DFT-r2SCAN run on Ga4Cl7 in R-3m, rhombohedral finished: computed energy gap = 3.40 eV
MACE-MPA-0 (machine-learned potential) run on Zn8S4Se3Te in P3m1, trigonal finished: ΔE_f = -0.71 eV per atom
DFT-PBE run on ordered Hf0.5Ti0.5C in Pmmn, orthorhombic, (010) biaxial strain, ε = +2.25% finished: maximum first-shell bond length around carbon = 2.364 Å, lattice strain Δd/d_0 of the (010) planes = -0.982 %
DFT-PBEsol run on Ni2Pt3Fe5 in P4/mmm, tetragonal, +0.75% strain applied along the [100] axis finished: mean atomic volume = 12.6 A^3/atom
DFT-PBEsol run on InAlN2 in P3m1, on the lattice of GaAlN2 finished: ε_s = 8.8
MS2 run on GeSi5N8 in Pm, -3% biaxial strain in the (010) plane finished: electron effective mass m* = 0.49 m_0
DFT-PBE run on Zn5CuO6 in P3m1, trigonal finished: mean atomic volume = 12.2 A^3/atom
PET-OMat-S (machine-learned potential) run on ZnO in F-43m, -1% biaxial strain in the (111) plane (remark: without LO-TO splitting) finished: highest phonon wavenumber at q = 0 (without LO–TO splitting) = 372 1/cm; vs experimental value: ZnO (P63mc): highest zone-centre phonon 552 cm⁻¹ (the silent B1 mode, at 10 K, by inelastic neutron scattering, on a single crystal)
r²SCAN+rVV10 run on infinite-layer CuCaO2 (remark: doubtful: it includes the strain energy of another functional's geometry) finished: ΔE_f = -2.06 eV per atom
GW (G0W0 from PBE) run on InCu2ScO4 in P-3m1, trigonal finished: computed smallest direct gap = 2.457 eV
DFT-PBE run on ordered In0.75Ga0.25Te, 2D sheet, strained -3% along both in-plane axes (remark: doubtful) finished: IP = 5.30 eV
PW91 run on Ru3Ta3Nb2 in R-3m, rhombohedral finished: computed energy gap = 0.00 eV
DFT-PBE run on rutile (titania), (001) biaxial strain, ε = +3% finished: unit-cell edge length a = 4.785 Å, c = 2.917 Å, density = 3.970 g/cm³, mean distance to the closest neighbouring atom = 1.955 Å, shortest bond length from O to its first coordination sphere = 1.955 Å, maximum first-shell bond length around oxygen = 2.082 Å; vs experimental value: unstrained TiO2 (rutile, P42/mnm): a = 4.584, c = 2.953 Å, density 4.24 g/cm³ (specific gravity of mineral)
HSE06@PBE run on cubic boron arsenide, (001) biaxial strain, ε = -1.6% finished: computed smallest direct gap = 3.962 eV; vs experimental value: unstrained BAs (zinc blende, F-43m): smallest direct gap 4.12 eV (300 K, spectroscopic ellipsometry)
GFN1-xTB (tight binding) run on Mo2W2S3Se5 in Pm, monoclinic, (001) biaxial strain, ε = -2.4% finished: E(ε) − E(0) = 13.20 meV per atom, mean in-plane stress σ_∥ (positive = tensile) = -4.941 GPa
SevenNet-l3i5 (machine-learned potential) run on zinc-blende cadmium selenide finished: arithmetic mean of the Voigt and Reuss shear moduli = 13.74 GPa, polycrystalline Young's modulus (Hill) = 37.39 GPa, elastic tensor component C11 = 55.41 GPa, elastic tensor component C12 = 39.18 GPa, elastic tensor component C44 = 19.56 GPa; vs experimental value: CdSe (F-43m): Young's modulus 53 GPa (film, on GaSb (211)B substrate, nanoindentation); CdSe (P63mc): shear modulus 15 GPa (polycrystal, 298 K)
DFT (LDA) run on Bi2Hg in P6/mmm, hexagonal (remark: without LO-TO splitting) finished: highest phonon wavenumber at q = 0 (without LO–TO splitting) = 88 1/cm
DFT-PBEsol run on SnTi2CaO6 in P4/mmm, tetragonal finished: wavenumber of the lowest-lying optical phonon at the Brillouin zone centre (negative if imaginary) = -169.5 1/cm
DFT-r2SCAN run on Ti8C5 in R-3m, rhombohedral finished: unit-cell edge length a = 6.128 Å, c = 14.86 Å, density = 4.566 g/cm³, mean distance to the closest neighbouring atom = 2.114 Å; vs experimental value: a = 6.115, c = 14.9 Å (trigonal ordered)
PET-OMat-S (machine-learned potential) run on Li2MgSiS4 in Pmn2_1, orthorhombic finished: mean atomic volume = 20.5 A^3/atom
LAK run on TaNbAsP in Imm2 (remark: doubtful) finished: average electron speed at the Fermi level = 3.446 10⁵ m/s
DFT (LDA) run on L10 MnGa in P4/mmm finished: magnetic moment = 1.26 μB/atom
DFT-PBE run on Sc2GaAlO6 in R3 finished: electron effective mass m* = 2.30 m_0
DFT-PBE run on Cr5TaN6 in Cm, monoclinic, without spin polarization finished: unit-cell edge length a = 7.087 Å, unit-cell edge length b = 2.743 Å, c = 10.91 Å, density = 8.420 g/cm³, mean distance to the closest neighbouring atom = 2.011 Å